First-principles data

rock-salt GeSe [Fm-3m] by LDA -> volume 21.0 A^3/atom [experiment: GeSe (Pnma): volume 22.91 Å³/atom (diffraction)]
Cu₃AgBr₄ [P-43m], -2% biaxial strain parallel to (001) by GFN1-xTB (tight binding) -> volume 25.8 A^3/atom
TaMoCSn [Pmm2] by PET-OMAD-S (machine-learned potential) -> volume 17.7 A^3/atom
ScGeSbTe₄ [I-4m2] by PET-MAD-S 1.6 (machine-learned potential) -> volume 30.5 A^3/atom